{"compound": "B8 MgTe", "method": "PET-OMat-S (machine-learned potential)", "V/N [Å^3/atom]": 27, "experiment": "MgTe (P63mc): volume = 32.42 Å³/atom (diffraction)"}
{"compound": "Pb2ZrGeN4", "space_group": "Cm", "system": "-3% biaxial strain in the (100) plane, other dimensions held", "method": "PBEsol", "conduction-band effective mass [m₀]": 0.44}